Calculated properties

WC run on Bi2S3 (bismuth sulfide) (P21/m, monoclinic) finished: calculated energy band gap = 1.1 eV; vs measured: Bi2S3 (orthorhombic, Pnma): band gap 1.3 eV
sX-LDA run on Si3Ge4 (C2/m, monoclinic), at 4 GPa finished: calculated energy band gap = 0.7 eV
PBEsol+DMFT run on intermetallic TaPd (R-3m, rhombohedral) finished: calculated energy band gap = 0.0 eV
LDA run on Mn2CoGe (manganese cobalt germanide) (F-43m, cubic), at 12 GPa finished: calculated energy band gap = 0.0 eV